{"formula": "ZnCo2O4", "sg": "Fd-3m", "xc": "rVV10", "volume [Å³ per atom]": 10}
{"formula": "triclinic KSbSe2", "sg": "P-1", "experimental value": "volume 30.48 Å³/atom (diffraction)", "xc": "r²SCAN-L", "volume [Å³ per atom]": 31}
{"formula": "monoclinic FeGe3K2Se8", "sg": "P21", "experimental value": "volume 28.22 Å³/atom (153 K, diffraction)", "xc": "DFT-HSE06", "volume [Å³ per atom]": 31}
{"formula": "kyawthuite (BiO4Sb)", "experimental value": "volume 12.86 Å³/atom (293 K, diffraction)", "xc": "vdW-DF3-opt2", "volume [Å³ per atom]": 13}
{"formula": "rhombohedral OTl2", "sg": "R-3m", "experimental value": "volume 22.51 Å³/atom (diffraction)", "xc": "PET-MAD (a learned potential that was trained on r²SCAN), at its own relaxed structure and not DFT's", "volume [Å³ per atom]": 24}
{"formula": "monoclinic BaGa4Se7", "sg": "Pc", "experimental value": "volume 26.01 Å³/atom (93 K, diffraction)", "xc": "rev-vdW-DF2", "volume [Å³ per atom]": 27}
{"formula": "spinel CdCr2S4", "sg": "Fd-3m", "experimental value": "volume 19.05 Å³/atom (diffraction)", "xc": "B3LYP", "volume [Å³ per atom]": 20}
{"formula": "FeB-type TiSi", "sg": "Pnma", "xc": "optB88-vdW", "volume [Å³ per atom]": 15}
{"formula": "triclinic Al4B14Ba6O33", "sg": "P-1", "experimental value": "volume 12.44 Å³/atom (290 K, diffraction)", "xc": "r²SCAN+rVV10", "volume [Å³ per atom]": 12}
{"formula": "half-Heusler CoSnTi", "experimental value": "volume 17.97 Å³/atom (diffraction)", "xc": "PET-OMATPES (a learned potential that was trained on r²SCAN), at its own relaxed structure and not DFT's", "volume [Å³ per atom]": 17}
{"formula": "cubic Br4Ti", "sg": "Pa-3", "experimental value": "volume 35.67 Å³/atom (diffraction)", "xc": "PET-MAD (a learned potential that was trained on r²SCAN), at its own relaxed structure and not DFT's", "volume [Å³ per atom]": 37}
{"formula": "wurtzite OZn", "experimental value": "volume 11.90 Å³/atom (298 K, diffraction)", "xc": "revTPSS", "volume [Å³ per atom]": 12}